DFT results

paraelectric LiNbO₃ / SevenNet-l3i5 (machine-learned potential) / volume: 11.1 Å³ per atom; vs observed: volume 10.29 Å³/atom (diffraction)
β-Si₃N₄ (P6₃/m), P63/m symmetry prior to optimization / GGA-PBE (remark: without LO-TO splitting) / highest optical phonon frequency at Γ: 1028 1/cm; vs observed: highest zone-centre phonon 1045 cm⁻¹ (beta, ceramic, 300 K, micro-Raman)
Li2MnV3O8 (R-3m), at 2 GPa / LAK / DOS within ~0.4 eV of EF: 0.288 states/eV per atom / spin polarisation near the Fermi level: 98.35 % / largest single-site spin moment (m_max): 3.435 μB
Nb8C5N (Cmmm), -1% biaxial strain in the (010) plane / DFT-LDA / a: 6.140 Å / unit cell dimension b: 8.826 Å / unit cell dimension c: 6.145 Å / mass density: 8.152 g/cm³ / mean nearest-neighbour (NN) spacing: 2.132 Å / shortest N–X distance (X in the first shell): 2.098 Å
Nb1 O6 Sr2 Ti1 (P4/mmm), uniaxial [100] strain of -1.5% / GGA-PBEsol / DOS within ~0.2 eV of EF: 0.187 states/eV per atom / strain energy: 3.161 meV/atom / longitudinal stress in uniaxial tension (+) or compression (−): -5.363 GPa
La1 Li1 O2 (P4/mmm) / PBE+D3 / computed bandgap: 0.73 eV
Mo3 W1 (Pmma) / GGA-PBEsol / volume: 15.4 Å³ per atom
Na1 O4 Re1 (I4₁/a), +3.6% equibiaxial strain in (001) / WC / computed bandgap: 3.66 eV
cubic BaZrO₃ / GGA-PBEsol / computed bandgap: 3.15 eV; vs observed: band gap 5.0 eV (perovskite, powder, optical spectroscopy)
Bi2 O8 Ti1 W1 (C2) / PET-OMat-S+D3(BJ) (machine-learned potential) / compression modulus: 141 GPa
As1 Fe1 Mn1 (P6̄2m) / SCAN (remark: doubtful: it includes the strain energy of another functional's geometry) / formation enthalpy: -0.29 eV atom⁻¹
Ge1 N8 Si2 Sn3 (Pm) / PET-MAD-S 1.6 (machine-learned potential) / compression modulus: 110 GPa
Cu1 Ir1 (Pm3̄m) / PW91 (remark: doubtful: it includes the strain energy of another functional's geometry) / ΔE (vs. C2/m phase): -150.4 meV/atom
BiAs (P63mc) / GGA-PBEsol / ΔE (vs. R3m phase): 158.9 meV/atom
Hf4 O10 Ti1 (C2/m) / GGA-PBE / formation enthalpy: -3.37 eV atom⁻¹
H3 Lu1 O3 (P6₃), +3% equibiaxial strain in (112̄0) / GGA-PBE / hole effective mass (harmonic mean over directions): 1.097 mₑ